DFT results

WVO4 [I-4m2], on the lattice of TiVO4 | optB88-vdW | magnetic moment per atom: 0.4 Bohr magnetons per atom
rhombohedral ordered MgSn0.5Ge0.5O3 [R3], uniaxially strained by +1.6% along [1-100] | MACE-MPA-0 (machine-learned potential) | energy relative to the unstrained structure: 1.991 meV/atom | uniaxial stress (tension positive): 3.650 GPa
tetragonal Ca2BiNbO6 [P4/mmm] | BLYP | calculated band-gap energy: 0.0 eV
tetragonal ScNbO4 [I-4m2] | DFT (PBE) | calculated smallest valence-to-conduction band gap at the same k-point: 2.124 eV; vs observed: ScNbO4 (monoclinic wolframite-type, P2/c): band gap = 4.8 eV (powder, UV-vis diffuse reflectance)
trigonal BeCd3S2Se2 [P3m1] | GW (G₀W₀@PBEsol) | calculated band-gap energy: 1.7 eV
hexagonal NiCuAl6 [P-6m2] | DFT (LDA) | average volume per atom: 15 Å³ per atom
trigonal TiSi5C6 [P3m1], uniaxially strained by -0.5% along [11-20] | DFT (PBEsol) | mean lateral strain ε_lat: 0.092 %
tetragonal Sr2NbTiO6 [P4/mmm], (110) biaxial strain, ε = -3% | DFT (PBEsol) | energy relative to the unstrained structure: 26.40 meV/atom | average in-plane stress (σxx + σyy)/2 (tensile > 0): -11.71 GPa
TaWS4, sheet, +1.2% biaxial strain in its plane | PET-OMat-S (machine-learned potential) | energy relative to the unstrained structure: 4.468 meV/atom | mean normal membrane stress (tension positive): 1.896 N/m
orthorhombic CsPbClI2 [Pmmm] | RPBE+D3 | hole conductivity effective mass (directional harmonic mean): 0.431 m0
trigonal W2MoO9 [P-3m1], (11-20) biaxial strain, ε = +1.2% | DFT (PBEsol) (remark: doubtful) | me*: 0.22 m0
trigonal ordered Hg0.5Zn0.5S [P3m1] | PET-OMat-S (machine-learned potential) | bulk modulus K: 57 GPa
tetragonal LiMnAs [P4/nmm], uniaxially strained by +2% along [110] | DFT (r2SCAN) | magnetic moment per atom: 0.8 Bohr magnetons per atom
orthorhombic AlB5Sb6 [Amm2] | rev-vdW-DF2 (remark: doubtful: it includes the strain energy of another functional's geometry) | heat of formation: 0.9 eV atom⁻¹
monoclinic CaNiCl5 [C2/c] | DFT (PBE) | largest single-site spin moment (m_max): 0.178 μB
orthorhombic ordered Sn0.25Ge0.75O2 [Immm], uniaxially strained by +1.2% along [010] | DFT (PBEsol) | distance from oxygen to the furthest atom in its first coordination sphere: 2.034 angstrom | mean lateral strain ε_lat: -0.151 %
tetragonal ordered Ba0.5Ca0.5FeO3 [P4/mmm] | SevenNet-l3i5 (machine-learned potential) | lowest optical phonon frequency at Γ (imaginary shown as negative): -70.62 cm-1
hexagonal MnS [P63/mmc], uniaxially strained by -2.4% along [0001] | PET-OMat-S (machine-learned potential) | average volume per atom: 15 Å³ per atom; vs observed: unstrained MnS (F-43m): volume = 21.95 Å³/atom (diffraction)
cubic ZrCoP [F-43m] | TASK | calculated smallest valence-to-conduction band gap at the same k-point: 2.466 eV
calcite-type FeCO3 | PET-OMat-S (machine-learned potential) | average volume per atom: 10 Å³ per atom; vs observed: volume = 9.75 Å³/atom (diffraction)
tetragonal ordered PbZr0.5Ti0.5O3 [P4mm], (001) biaxial strain, ε = +2.4% | SevenNet-l3i5 (machine-learned potential) | energy relative to the unstrained structure: 5.286 meV/atom | average in-plane stress (σxx + σyy)/2 (tensile > 0): 2.840 GPa
LaYAl2O6 [P4/mmm] | HSE06@PBE | calculated band-gap energy: 4.9 eV
TiCoPtCu [Pmmm], on the lattice of TiCoPtAl | DFT (PBEsol) | mean carrier speed at the Fermi energy: 3.477 10⁵ m/s | largest single-site spin moment (m_max): 0.000 μB
monoclinic Ag3Au3Sn2 [Pm] | DFT (LDA) | heat of formation: -0.1 eV atom⁻¹